Calculated properties

We ran PBEsol on Sb at the Te position (7-fold site) in hexagonal Na6MnTe4 in P6_3mc (with 12.5% antimony) and found that its unit-cell parameter a is 10.06 Å, its c lattice constant is 7.361 Å, its mean nearest-neighbor distance dNN of the dopant site is 2.597 Å and its volume change per atom is -1.245 %. When tetragonal Hf2VRh in P4/mmm is calculated with PBEsol, the density of states within about 0.2 eV of the Fermi energy is 1.050 states/eV per atom and the average Fermi velocity is 3.218 10⁵ m/s. When monoclinic AlBSbAs in Pm is calculated with PBEsol, the calculated energy band gap is 0.0 eV. When a (111) surface slab of niobium stannide (with a thickness of about 7 Å) is calculated with PBEsol, the calculated energy band gap is 0.0 eV. When cubic manganese metal in P4_132 is calculated with MEAM (force field), the volume per atom is 13 Å³ per atom. As measured, Mn (I-43m) has a volume of 12.21 Å³/atom (298 K, diffraction). We ran PBE on trigonal Mg3ZnCd2Te6 in P31m (remark: doubtful: it includes the strain energy of another functional's geometry) and found that its ΔE_mix vs. P3m1 MgZnTe2 and P3m1 MgCdTe2 is -3.681 meV/atom. We ran r2SCAN on monoclinic Pb2Si4C3Ge3 in Cm and found that its mean interatomic distance between lead and its 2 nearest neighbouring atoms is 2.396 Å. When the trigonal Ga2AlN3(11-20) surface in P3m1 (6.3 Å thick) is calculated with LDA, the VBM depth below vacuum is 6.0 eV. We ran r2SCAN on the tetragonal RhAl3(110) surface in P4/mmm (8.0 Å thick) and found that its work function Φ is 4.6 eV. We ran PBE on a neutral N vacancy in willemite-II Si3N4 in I-43d (28-atom cell, N-rich) and found that its defect formation enthalpy ΔHf is 5.2 eV. We ran PBE on a neutral vacant Ta site in trigonal TiTaAlC in P-3m1 (32-atom supercell) and found that its density of states within about 0.4 eV of the Fermi energy is 0.376 states/eV per atom. We ran PBE+D3(BJ) on a two-dimensional structure of 3R-niobium disulphide in R3m (5 ML) and found that its cleavage energy is 0.6 J/m2. We ran MS2 on Si at the P position in rhombohedral In2PSb in R3m (with 14.3% silicon) and found that its density of states within about 0.4 eV of the Fermi energy is 0.135 states/eV per atom. When the (001) surface of alpha-MgH2 in P42/mnm (9.0 Å film) is calculated with PBEsol+D3(BJ) (remark: doubtful: it includes the strain energy of another functional's geometry), the E_surf is 1.0 J/m2. We ran HSE06@PBE on orthorhombic MgZn2O3 in Immm and found that its calculated largest gap near EF is 3.574 eV and its calculated energy separation between the highest filled and lowest empty states is 3.574 eV. Experiment gives MgZn2O3 (alloy, P63mc) a band gap of 3.99 eV (film, optical transmission). We ran RPBE on Hf at the Bi position in hexagonal Bi2Si3O9 in P6_3/m (1/4 substitution) (remark: doubtful) and found that its total magnetic moment per cell is 1 μ_B. When a two-dimensional structure of Ge4H (fluorine replacing the outermost hydrogen) is calculated with PBE, the CBM depth below vacuum is 6.9 eV. We ran r2SCAN on monoclinic Sr4CuCoN4 in C2/m (remark: doubtful: the gap is so narrow that the bands may be crossed or inverted) and found that its calculated energy band gap is 0.1 eV. We ran PBE on the (001) surface of Ruddlesden-Popper Sr2TiO4 in I4/mmm (18.8 Å film) and found that its CBM depth below vacuum is 2.0 eV. When the tetragonal scheelite bismuth orthovanadate(001) surface (5.8 Å thick) is calculated with optB86b-vdW, the calculated energy band gap is 2.6 eV. We ran r2SCAN+rVV10 on As at the S position in trigonal ZrHfS2Se2 in P-3m1 (1/8 substitution) (remark: doubtful) and found that its total magnetic moment per cell is 0.382 μ_B and its largest local magnetic moment (spin contribution) is 0.056 μ_B. When a two-dimensional structure of monoclinic MoReS4 in Cm (1L) is calculated with PBE+D3(BJ), the work function Φ is 4.5 eV. We ran B3PW91 on nantokite (cuprous chloride) and found that its calculated energy band gap is 2.0 eV. Experimentally, it has a band gap of 3.4 eV (sphalerite, 4.2 K, direct). When Sn at the Al position (site 2 of 3) in trigonal Ga3Al3PSb5 in P3m1 (1/9 substitution) is calculated with MACE-MPA-0 (machine-learned potential), the energy of substitution is 0.7 eV.